DFT results

Formula & Symmetry & System & Method & Remark & Cell volume per atom [Å^3/atom] & experiment \\
\hline
As2OSr4 & No. 139 & - & PBE+D3(BJ) & - & 27 & - \\
Co3NiSi8 & No. 12 & -1% strain applied along the [010] axis & GFN1-xTB (tight binding) & - & 14 & - \\
AlB7N8 & No. 44 & - & DFT (LDA) & - & 9 & - \\
Al2S6Zn3 & No. 146 & - & SevenNet-l3i5 (machine-learned potential) & - & 21 & - \\
KAuS & Cmcm & - & DFT-PBEsol & - & 27 & volume 26.89 Å³/atom (diffraction) \\
GaAlN2 & P3m1 & - & DFT (LDA) & - & 11 & - \\
B2GaMn2 & No. 65 & - & DFT-PBEsol & - & 9 & - \\
Fe3Co2Cu7 & P-4m2 & at 4 GPa & EAM (force field) & - & 11 & - \\
Co6Ge3MgSi3 & No. 187 & - & DFT-PBE & - & 13 & - \\
As4BGa2In & No. 156 & - & DFT-PBE & - & 23 & - \\
SSeZr2 & No. 44 & - & DFT (LDA) & - & 18 & - \\
AlAs3Ga5P3 & No. 6 & - & PET-OMAD-S+D3(BJ) (machine-learned potential) & - & 21 & - \\
Hf2Zr3CN4 & R-3m & -0.5% biaxial strain in the (0001) plane & DFT-r2SCAN & - & 12 & - \\
AsB3O6 & No. 5 & - & DFT (LDA) & - & 10 & - \\
face-centered cubic silver & - & external pressure of 5 GPa & vdW-DF & - & 18 & Ag (Fm-3m) at ambient pressure: volume 16.87 Å³/atom (diffraction) \\
NbO8Ti3 & No. 186 & - & DFT-PBEsol & - & 12 & - \\
Hf2O8TiZr & No. 12 & - & PET-OMAD-S+D3(BJ) (machine-learned potential) & - & 12 & - \\
hexagonal lanthanum oxide & No. 164 & under biaxial strain of -0.5% in the (0001) plane & DFT-PBE & - & 17 & unstrained La2O3 (Ia-3): volume 18.62 Å³/atom (diffraction) \\
Au2In & No. 194 & - & PET-OMat-S (machine-learned potential) & - & 20 & - \\
Cu6NbTi & No. 25 & - & AM05 & - & 12 & - \\
H2CdGeO4 & Pm & - & MACE-MPA-0 (machine-learned potential) & - & 9 & - \\
As3GaIn2 & No. 156 & - & DFT-PBEsol & - & 26 & - \\
La2CrC4 & Ibam & - & DFT-PBE & - & 15 & - \\
germanium nitride & No. 220 & - & DFT-r2SCAN & - & 11 & - \\
CdS5Zn4 & No. 156 & - & DFT-r2SCAN & - & 21 & - \\
AlIn3N4 & No. 156 & - & SCAN & - & 14 & - \\
Nb2O8TiW & No. 8 & external pressure of 3 GPa & DFT-r2SCAN & doubtful: the cells may differ in a second way, such as a distortion that only some of them made, so their differences needn't come from the stated change & 12 & - \\
F4NaSc & No. 166 & - & DFT-PBE & - & 13 & F4NaSc (P31): volume 12.50 Å³/atom (293 K, diffraction) \\
ZrHfSi2 & Pmc21 & - & DFT-PBE & - & 17 & - \\
rock-salt germanium selenide & - & - & vdW-DF-cx & - & 23 & GeSe (Pnma): volume 22.91 Å³/atom (diffraction) \\
Sr2NbWO6 & P4/m & at 8 GPa & PET-OMAD-S (machine-learned potential) & - & 12 & - \\
C2NbTl & No. 186 & - & DFT-r2SCAN & - & 16 & - \\